Ca2Ag (I4/mmm) by PBEsol => volume per atom 29.5 Å³/atom
Rb2NaNiF6 (Fm-3m), (110) surface, 11.8 Å film by HSEsol (remark: doubtful: this k-mesh is coarse for a metal) => ionization potential (IP) 7.74 eV
Mo6Nb2Ti (P-1, triclinic), (010) surface, 13.3 Å film by HISS => WF 4.59 eV
Sr3As2 (strontium arsenide) (Immm, orthorhombic), (100) surface, 11.4 Å film by r2SCAN => average nearest-neighbor distance 3.008 Å, distance between the top and bottom atomic planes of the slab 9.339 Å, min. internuclear distance 2.879 Å
Ta9As2Te16 (P1, triclinic), far pair by rVV10 (remark: doubtful: the cells may differ in a second way, such as a distortion that only some of them made, so their differences needn't come from the stated change) => defect pairing energy (negative when pairing is favourable) 0.152 eV
NbRh2Al3 (P4/mmm), Sn substituting for Al (8-fold site), 1 in 12 by PBEsol => average DOS within approximately ±0.4 eV of the Fermi level 0.458 states/eV per atom
Sc2RbF7 (Cmmm, orthorhombic) by r2SCAN => calculated band gap 6.47 eV
NiBa2P (R3m, rhombohedral) by BEEF-vdW => average DOS within approximately ±0.4 eV of the Fermi level 0.653 states/eV per atom
AgCuSc2O4 (C2/m, monoclinic) by SevenNet-0 (machine-learned potential) => enthalpy of formation -2.35 eV/atom
Mg3ZnO4 (Cm), Na substituting for Mg (site 1 of 3), 1 in 12 by r2SCAN+D3(BJ) => calculated max. energy gap near E_F 3.023 eV, calculated energy gap between occupied and unoccupied states 0.000 eV
CsCl-type AlPd, Sn_{Pd}, 1 in 16 by HSE06 (remark: doubtful) => substitution energy 3.21 eV
Al3GaLa (I4mm, tetragonal), (100) surface, 4.3 Å film by r2SCAN+rVV10+SOC (remark: doubtful) => average DOS within approximately ±0.2 eV of the Fermi level 0.619 states/eV per atom
AlVF5 (Immm, orthorhombic) by r2SCAN+D3(BJ)-ATM => net spin moment 0.43 μ_B/atom
15R-zinc sulphide by GW (G0W0 from r2SCAN) => calculated max. energy gap near E_F 3.683 eV, calculated energy gap between occupied and unoccupied states 3.683 eV [experimental value: ZnS (β, F-43m): band gap = 3.6 eV (0 K)]
Ge3Si (Pmc2_1, orthorhombic) by r2SCAN0 => calculated max. energy gap near E_F 1.461 eV, calculated energy gap between occupied and unoccupied states 1.461 eV
GaPt6Hf (P4/mmm, tetragonal), V_{Pt}^{0} (next to 4 Ga and 8 Pt), 32-atom cell, from the pure elements by HSE06 (remark: doubtful: it includes the strain energy of another functional's geometry) => formation enthalpy 1.54 eV
MgAg2SiTeS3 (Cm) by PBEsol => K_0 56 GPa
CuYMg (P-62m, hexagonal) by PET-MAD-S 1.6 (machine-learned potential) => volume per atom 21.3 Å³/atom
Zr5NO2 (C2/c, monoclinic) by MACE-MPA-0 (machine-learned potential) (remark: without LO-TO splitting) => highest optical phonon frequency at Γ 464 cm^-1
WZnN2 (P6_3mc, hexagonal), Ta_{W}, 1 in 8 by SG4 (remark: doubtful: it includes the strain energy of another functional's geometry) => substitution energy -0.93 eV
GaP (P42/mnm) by SevenNet-l3i5+D3(BJ) (machine-learned potential) => volume per atom 21.4 Å³/atom [experimental value: GaP (F-43m): volume = 20.24 Å³/atom (diffraction)]
Co2Fe5 (R-3m, rhombohedral) by MACE-MPA-0 (machine-learned potential) (remark: without LO-TO splitting) => highest optical phonon frequency at Γ 264 cm^-1
Bi2Sb2Se3Te3, Bi_{Te}^{0} (3-fold site) in a sheet, 20-atom cell, from the pure elements by r2SCAN (remark: doubtful: the cells may differ in a second way, such as a distortion that only some of them made, so their differences needn't come from the stated change) => formation enthalpy 1.03 eV
Ti3LiO6 (R3, rhombohedral), V_{Ti}^{0} (site 3 of 3), 40-atom cell, from the pure elements by LDA (remark: doubtful: it includes the strain energy of another functional's geometry) => formation enthalpy 3.89 eV
Al7AuSr2 (P4mm, tetragonal), V_{Al}^{0} (site 4 of 5), 40-atom cell by HSE12s => average DOS within approximately ±0.4 eV of the Fermi level 0.291 states/eV per atom
MnB2 (manganese diboride) (P6/mmm, hexagonal), Al_{B}, 1 in 16 by MS1 (remark: doubtful: it includes the strain energy of another functional's geometry) => substitution energy 3.99 eV
Mo6Ta5Zr (Immm, orthorhombic) by HSE03 => calculated band gap 0.00 eV
PtLaAs (P6_3/mmc, hexagonal), Pt_{As}^{0}, 36-atom cell by r2SCAN+rVV10 => average DOS within approximately ±0.4 eV of the Fermi level 0.275 states/eV per atom
Hg2Cd3Te5 (Cm, monoclinic), As_{Te} (next to 4 Cd), 1 in 15 by r2SCAN => a-axis lattice constant 7.977 Å, lattice constant b 23.07 Å, unit-cell edge length c 4.607 Å, average nearest-neighbor distance at the 4-coordinate dopant site 2.589 Å, change in cell volume per atom -1.759 %
Ga4Rh4ZrHf3Mg4 (P-43m, cubic) by rSCAN (remark: doubtful: the k-mesh, or the interpolation on it, may be too coarse) => R(589 nm) 40.66 %, refractive index n (λ = 589 nm) 2.854, optical constant k at λ = 589 nm 2.094
NiCoHfSi3 (R3m, rhombohedral), Co_{i}^{0}, 24-atom cell by MS0 => average DOS within approximately ±0.4 eV of the Fermi level 0.312 states/eV per atom
InAlN2 (Pmm2), Cd substituting for In (site 1 of 2), 1 in 12 by r2SCAN (remark: doubtful: the moment doesn't fit the electron count, so bands are partly filled on this k-mesh) => total magnetization of the cell 0.778 μ_B, largest local spin magnetic moment μ_spin 0.192 μ_B